Simulation summary

ZrTiSi2 (space group Pm), Ta substituting for Ti (site 3 of 4), 25% Ta by DFT-PBEsol → lattice parameter a 5.140 angstrom, cell length b 3.710 angstrom, unit-cell edge length c 13.39 angstrom, average distance from the dopant site to its 7 nearest neighbors 2.697 angstrom, volume change per atom -0.026 %
Ta3B4 (space group Immm), Zr substituting for Ta (12-fold site), 1 in 15 by AM05 (remark: doubtful: it includes the strain energy of another functional's geometry) → ΔE_sub -0.76 eV
GeBiSb3Se7 (space group P3m1), neutral Se vacancy (site 5 of 7), 36-atom cell by DFT-HSE06 (remark: doubtful: the step to a band edge, which was taken from another method's bands, may not hold here) → calculated widest band gap in the vicinity of the Fermi level 0.738 eV, calculated HOMO-LUMO gap 0.738 eV
β-Bi₂Pd, neutral Bi-on-Pd antisite (Bi_{Pd}), -1.2% biaxial (001) strain, 27-atom supercell, Bi-rich conditions by PBE+D3(BJ) (remark: doubtful) → E_form 1.71 eV
NaYF4 (space group R-3m) by rev-vdW-DF2 (remark: doubtful: it includes the strain energy of another functional's geometry) → formation energy -3.76 eV/atom [measured: NaYF4 (alloy, P-6): formation enthalpy -2311 kJ/mol (298 K, oxide melt solution calorimetry)]
tetragonal LiAg₃ (space group #139), Ni-on-Ag substitution (Ni_{Ag}) (site 1 of 2), x_Ni = 16.7% by TPSS → density of electronic states g(E) within roughly 0.4 eV on either side of the Fermi level 0.362 states/eV per atom
InGa3PBi3 (space group R3m) by DFT-PBEsol → calculated energy band gap 0.00 eV
monoclinic Cs₂AuCuO₂ (space group #12), Zn-on-Cu substitution (Zn_{Cu}), 1-in-6 replacement by DFT-PBEsol (remark: doubtful: the moment doesn't fit the electron count, so bands are partly filled on this k-mesh) → total spin magnetic moment of the cell 0.514 μB, maximum site-projected spin moment 0.032 μB